| compound | space group | system | functional | remark | result | experimental value |
|---|---|---|---|---|---|---|
| Ge<sub>2</sub>PBr | Pmn2<sub>1</sub> | 2D sheet, 2 layers | rev-vdW-DF2 | doubtful | electron effective mass m* 0.38 m0 | - |
| Ge<sub>2</sub>Sb<sub>4</sub>Se<sub>3</sub>Te<sub>5</sub> | Cm | 2D sheet, 2 layers | r2SCAN+rVV10 | doubtful | electron affinity 5.84 eV | - |
| LaYNb2O8 | C2 | neutral Nb vacancy (site 2 of 2), 24-atom cell, from the pure elements | SevenNet-0 (machine-learned potential) | - | ΔE<sub>f</sub> 12.41 eV | - |
| eta-AuSn4 | Ccce | (001) surface, 9.8 Å film | SevenNet-0 (machine-learned potential) | - | γ<sub>surf</sub> 0.23 J/m² | - |
| TiSiO4 | Cmmm | (100) surface, 6.3 Å film | PBE | - | γ<sub>surf</sub> 0.36 J/m² | - |
| WC-type NbN | P-6m2 | (11-20) surface, 4.4 Å film | PBE | - | work function 3.81 eV | NbN (phase not stated): work function = 3.92 eV |
| strontium hydride bromide (SrHBr) | P4/nmm | (100) surface, 12.5 Å film | HSE06@PBE | - | electron affinity 1.22 eV | - |
| chalcopyrite MgSiN2 | I-42d | (110) surface, 8.1 Å film | rev-vdW-DF2 | - | valence band maximum below the vacuum level 5.57 eV | - |
| SnPb<sub>4</sub>Se<sub>5</sub> | R-3m | - | PBEsol | - | a 4.293 Å; c-axis length 52.61 Å | - |
| niobium oxydiiodide (NbOI<sub>2</sub>) | C2 | 2D sheet, 2 layers | r2SCAN+rVV10 | - | calculated E<sub>g</sub> 1.11 eV | NbOI2 (C2): optical gap = 1.74 eV (nanostructure, 100 nm, optical absorption) |
| SnBiSbTe4 | R3m | sheet, 2 layers | HSEsol | - | calculated smallest direct gap 0.657 eV | - |
| normal spinel magnesium orthostannate | Fd-3m | - | r2SCAN | - | calculated E<sub>g</sub> 2.70 eV | - |